Simulation summary

Within r2SCAN, ordered InSb0.25As0.75 (P-43m, no. 215) is found to have a formation energy from the elements of -0.34 eV atom⁻¹.
Sr2Sb (P-62m) was studied in r2SCAN, where its formation energy from the elements equals -0.97 eV atom⁻¹.
ScCaNaO3 (C2/m, no. 12) was studied in r2SCAN, where its formation energy from the elements equals -3.12 eV atom⁻¹.
SrI2 (strontium iodide) (C2/m, no. 12) was studied in LDA, where its calculated density equals 3.65 g/cm³. In the lab, SrI2 (Pbca) shows a density of 4549 kg/m³ (298 K).
Bi2PbO4Br2 (Cmce, no. 64) was studied in r2SCAN+rVV10, where its net magnetic moment μ equals 0.00 Bohr magnetons per atom.
Tl3YF6 (P21/c) was studied in HSE06, where its calculated min. direct gap equals 5.19 eV.
Within r2SCAN, BeSiO3 (I-42d, no. 122) is found to have a formation energy from the elements of -2.91 eV atom⁻¹.
AuLuSi (P-6m2, no. 187) was studied in PBE, where its average volume per atom equals 19.3 A^3/atom. In experiments on it, the volume is 18.79 Å³/atom (diffraction).
Within HSE06, Li6TeO6 (lithium orthotellurate) (R-3, no. 148) is found to have a calculated min. direct gap of 5.24 eV.
Within HSE06, Cu3KO4 (P4/mmm, no. 123) is found to have a calculated Eg of 2.24 eV.
BaLaCuNiO5 (P4/mmm) was studied in r2SCAN, where its formation energy from the elements equals -2.15 eV atom⁻¹.
La2MgTcO6 (P21/c) was studied in r2SCAN, where its average volume per atom equals 12.5 A^3/atom.
Within HSE06, AuCa2LiN2 (P4_2/mnm, no. 136) is found to have a calculated Eg of 1.75 eV.
LiNaO (P-62m, no. 189) was studied in r2SCAN, where its net magnetic moment μ equals 0.00 Bohr magnetons per atom.
TiPdF8 (C2, no. 5) was studied in PET-MAD, harmonic (on a structure that the potential relaxed and DFT didn't), where its lowest zone-center optical phonon frequency (MLIP, imaginary shown as negative) equals 51 cm^-1, its highest Γ-point phonon frequency without LO-TO splitting (machine-learning potential) equals 775 cm^-1, its lowest cell-doubling zone-boundary phonon frequency (MLIP, imaginary modes shown as negative) equals 45 cm^-1, its largest imaginary phonon frequency from a machine-learning potential (given as negative, 0 if none) equals 0 cm^-1, its maximum phonon frequency (machine-learning potential) equals 805 cm^-1 and its average vibrational frequency calculated with a machine-learned force field equals 319 cm^-1.
CaCu2Ga (Pnma) was studied in r2SCAN, where its average volume per atom equals 17.6 A^3/atom.